Calculated properties

Crystal  Symmetry  Case  Method  Remark  Result  expt.
Hf3ZrS8  P-3m1  sheet, 1 layer  PBE0@PBE  -  electron affinity 4.49 eV  -
tetragonal ordered Hf0.5Zr0.5O2  No. 119  (100) slab, 6.0-Å-thick slab  DFT (PBE)  -  electron affinity 2.81 eV  -
trigonal ordered Mg0.5Zn0.5O  No. 156  neutral v_O center (next to 4 Mg), 32-atom host supercell  DFT (PBE)  -  average outward relaxation of the first-neighbor shell around the defect 0.014 Å; largest host-atom relaxation distance 0.021 Å  -
Ni2AuAlSb2  R3m  (11-20) surface, 4.2 Å film  DFT (PBEsol)  -  E_vac − EF 4.71 eV  -
tetragonal ordered Hf0.5Zr0.5C  No. 123  O_C center (next to 2 Hf and 4 Zr), 12.5% O doping  revTPSS  -  mean density of states in a window of roughly ±0.4 eV centred on EF 0.202 states/eV per atom  -
orthorhombic ordered Ge0.5Si0.5O2  No. 65  neutral v_Ge center, +1.6% biaxial strain in the (001) plane ({001} in the parent tetragonal cell), 24-atom supercell, referenced to the pure elements  DFT-LDA  doubtful: it includes the strain energy of another functional's geometry  E_form 10.71 eV  -
orthorhombic YAl2N3  No. 36  (110) slab, 5.0-Å-thick slab  hybrid DFT (HSE06)  -  theoretical electronic band gap 2.52 eV  -
orthorhombic TiO2  No. 62  (001) slab, 18.0-Å-thick slab  hybrid DFT (HSE06)  -  theoretical electronic band gap 4.23 eV  bulk TiO2 (phase not stated): band gap 3.0 eV (bulk)
orthorhombic NbW3C4  No. 44  (100) slab, 4.4-Å-thick slab  PET-OMat-S (machine-learned potential)  -  E_surf 3.36 J m⁻²  -
hexagonal CO2  No. 180  -  HSE03  -  theoretical electronic band gap 7.97 eV  -
GaAlAsSb  P3m1  O substituting for As (next to 4 Al), 25% O  DFT (PBE)  -  lattice constant a 4.252 Å; unit-cell parameter c 13.29 Å; ⟨d⟩ from the doped site to its 4 NNs 2.340 Å; volumetric strain based on volume per atom -3.088 %  -
cubic LiAlF4  No. 215  (110) slab, 8.8-Å-thick slab  vdW-DF-cx  -  ionization energy 9.44 eV  -
GaAlO3  Cm  N substituting for O (next to 3 Ga), 16.7% N  HSE06@PBE  doubtful  theoretical largest gap near EF 1.774 eV  GaAlO3 (alloy, R-3c): band gap 6.45 eV (film, XPS energy-loss onset)
CrF2  P21/c  (010) surface, 6.9 Å film  hybrid DFT (HSE06)  -  largest single-site spin moment (m_max) 3.761 μ_B  -
baddeleyite-type TaNO  -  neutral O_i center, 24-atom host supercell  PBE+rVV10L  -  theoretical largest gap near EF 1.611 eV; theoretical highest occupied to lowest unoccupied eigenvalue gap 1.611 eV  undoped TaNO (P21/c): band gap 2.4 eV
TaWS4  Cm  sheet, 1 layer  PBE+D3(BJ)  -  cleaving energy 0.60 J m⁻²  -